Simulation summary

Compound & Space group & Case & lab value & Method & Computed smallest direct gap [eV] \\
\hline
orthorhombic HfZrGe$_2$O$_8$ & Pmm2 & pressure: 4 GPa & - & HSE06@PBE & 2.570 \\
zinc-blende GaAs & F-43m & +3% shear strain between [110] and [001] & unstrained GaAs (zincblende, F-43m): band gap 1.42 eV (297 K, earlier measurement quoted from literature) & DFT-PBE & 0.374 \\